DFT results

We ran GFN1-xTB (tight binding) on β-gallium(III) oxide and found that its volume is 11.2 Å³ per atom. As measured, it has a volume of 10.44 Å³/atom (273 K, diffraction).

We ran PET-OMat-S+D3(BJ) (machine-learned potential) on MgCd2Zn3O6 [Cm] (at 5 GPa) and found that its volume is 12.9 Å³ per atom.